First-principles data

When B7NP6 (R3m) is calculated with vdW-DF2, the computed band gap is 1.14 eV.

We ran DFT-r2SCAN on MnNiGe (P63/mmc) (parallel spins) and found that its computed band gap is 0.00 eV.

We ran DFT-r2SCAN on NiPtAgCuAl4 (Pmm2) and found that its computed band gap is 0.00 eV.

As measured, unstrained LaAlO3 (R-3c) has a band gap of 5.6 eV (single crystal, optical measurement). When rhombohedral lanthanum aluminium oxide (R-3c) (sheared by +3.6% between the [1-100] and [11-20] axes) is calculated with r2SCAN0, the computed band gap is 6.27 eV.